Simulation summary

## CoSbS (No. 198)
GGA-PBEsol results
calculated widest gap near the Fermi level: 0.577 eV
calculated gap between filled and empty levels: 0.577 eV
expt.: CoSbS (Pbca): optical gap = 0.62 eV (roughly, below 200 K, by extrapolating the optical absorption edge, on a single crystal)

## PtCoO2 delafossite, neutral hydrogen at an interstitial site (H(i)), supercell of 28 atoms
GGA-PBEsol results
remark: doubtful: the average over energy may be far from the value at the Fermi level itself, and can even change the other way
density of states within about 0.4 eV of the Fermi level: 0.250 states/eV per atom

## Ca4Ti2SiGeO12 (I4/mmm)
GGA-PBEsol results
remark: doubtful
hole mass (harmonic mean over directions): 1.061 m_e

## Ti2C (Fd-3m), neutral H interstitial, 24-atom cell
DFT-LDA results
density of states within about 0.4 eV of the Fermi level: 0.504 states/eV per atom

## rock-salt InN (Fm-3m), C substituting for N, 1 in 16
r²SCAN results
remark: doubtful: the average over energy may be far from the value at the Fermi level itself, and can even change the other way
density of states within about 0.4 eV of the Fermi level: 0.258 states/eV per atom

## TiCuAl4 (No. 139), substitutional zinc on the copper site (Zn(Cu)), 1 of 4 replaced
DFT-LDA results
remark: doubtful: it includes the strain energy of another functional's geometry
substitution energy: -0.20 eV

## Ga2SeS, neutral selenium on the gallium site (Se(Ga)) (next to 1 Ga, 1 S and 2 Se) in a sheet, supercell of 36 atoms
HSE06@PBE results
remark: doubtful
ionization energy: 6.00 eV

## SiC (No. 194), neutral carbon-site vacancy (V(C)), 48-atom simulation cell, Si-rich chemical potentials
optB88-vdW results
remark: doubtful: it includes the strain energy of another functional's geometry
defect formation energy: 1.86 eV